Computed values

Q: What does SevenNet-l3i5 (machine-learned potential) give for potassium hexafluororuthenate(V) (KRuF6) (R-3) (remark: without LO-TO splitting)?
A: The top zone-centre optical mode is 609 cm^-1.

Task: estimate the MACE-MPA-0 (machine-learned potential) result for Mg3ZnSeTe3 (Pm) (remark: without LO-TO splitting).
Answer: top zone-centre optical mode 269 cm^-1

Q: What does SG4 give for Cu2ThSr2S5 (C2/m) (remark: without LO-TO splitting)?
A: The top zone-centre optical mode is 350 cm^-1.

Q: What does DFT (r2SCAN) give for ScIn2YN4 (Pm) (on the lattice of YIn2GaN4) (remark: without LO-TO splitting)?
A: The top zone-centre optical mode is 666 cm^-1.

Q: What does r2SCAN+D3(BJ)-ATM give for CdBaOS (P63mc) (remark: without LO-TO splitting)?
A: The top zone-centre optical mode is 526 cm^-1.

Task: estimate the DFT-PBEsol result for ordered CdBr1.5Cl1.5 (C2) (remark: without LO-TO splitting).
Answer: top zone-centre optical mode 268 cm^-1

Task: estimate the PET-OMat-S+D3(BJ) (machine-learned potential) result for Si3GeTe4I4 (P1) (-0.75% biaxial strain in the (010) plane) (remark: without LO-TO splitting).
Answer: top zone-centre optical mode 466 cm^-1

Task: estimate the DFT-PBEsol result for CaO3 (Aea2) (+1.5% biaxial strain in the (001) plane) (remark: without LO-TO splitting).
Answer: top zone-centre optical mode 926 cm^-1

Q: What does hybrid DFT (HSE06) give for LiZrCu4 (F-43m) (+4.5% shear strain between [110] and [001]) (remark: without LO-TO splitting)?
A: The top zone-centre optical mode is 372 cm^-1.

Task: estimate the DFT-PBEsol result for TiNa2TeO6 (R3) (-2.4% biaxial strain in the (0001) plane, other dimensions held) (remark: without LO-TO splitting).
Answer: top zone-centre optical mode 704 cm^-1

Q: What does DFT (r2SCAN) give for Cu5Co (P4/mmm) (+2.25% uniaxial strain along [001]) (remark: without LO-TO splitting)?
A: The top zone-centre optical mode is 253 cm^-1.

Q: What does DFT (r2SCAN) give for AlAg5F8 (C2/m) (remark: without LO-TO splitting)?
A: The top zone-centre optical mode is 588 cm^-1.

Q: What does MACE-MPA-0 (machine-learned potential) give for VMo (Imma) (on the lattice of NbMo) (remark: without LO-TO splitting)?
A: The top zone-centre optical mode is 206 cm^-1.

Q: What does SevenNet-0 (machine-learned potential) give for Sn2SiGeO8 (I-4m2) (remark: without LO-TO splitting)?
A: The top zone-centre optical mode is 927 cm^-1.

Q: What does SevenNet-0 (machine-learned potential) give for Mo3TaNb2 (P2/m) (remark: without LO-TO splitting)?
A: The top zone-centre optical mode is 187 cm^-1.

Q: What does DFT (r2SCAN) give for Ba2PtO4 (Cmmm) (remark: without LO-TO splitting)?
A: The top zone-centre optical mode is 521 cm^-1.

Q: What does DFT-PBEsol give for Ga2Cd3MgCa6 (I4mm) (remark: without LO-TO splitting)?
A: The top zone-centre optical mode is 212 cm^-1.

Q: What does DFT (r2SCAN) give for W5Ti3 (Im-3m) (remark: without LO-TO splitting)?
A: The top zone-centre optical mode is 290 cm^-1.

Q: What does DFT-PBEsol give for In3Ag2Ir (P2/m) (remark: without LO-TO splitting)?
A: The top zone-centre optical mode is 183 cm^-1.

Experiment gives unstrained CuInS2 (I-42d) a highest zone-centre phonon of 328 cm⁻¹ (infrared spectroscopy).
Q: What does PET-MAD-S 1.6 (machine-learned potential) give for chalcopyrite copper indium disulfide (I-42d) (-2% biaxial strain in the (100) plane) (remark: without LO-TO splitting)?
A: The top zone-centre optical mode is 322 cm^-1.

Task: estimate the DFT (r2SCAN) result for ordered SnS0.25Se0.75 (Pmmm) (on the lattice of Pb4SSe3) (remark: without LO-TO splitting).
Answer: top zone-centre optical mode 155 cm^-1

Task: estimate the HSE12s+SOC result for Cu2LiSi (Fm-3m) (remark: without LO-TO splitting).
Answer: top zone-centre optical mode 421 cm^-1

Q: What does PET-OMat-S (machine-learned potential) give for Ag3VTe4 (P-43m) (-1% biaxial strain in the (110) plane) (remark: without LO-TO splitting)?
A: The top zone-centre optical mode is 256 cm^-1.

Task: estimate the GFN1-xTB (tight binding) result for Pt8Ta (I4/mmm) (remark: without LO-TO splitting).
Answer: top zone-centre optical mode 155 cm^-1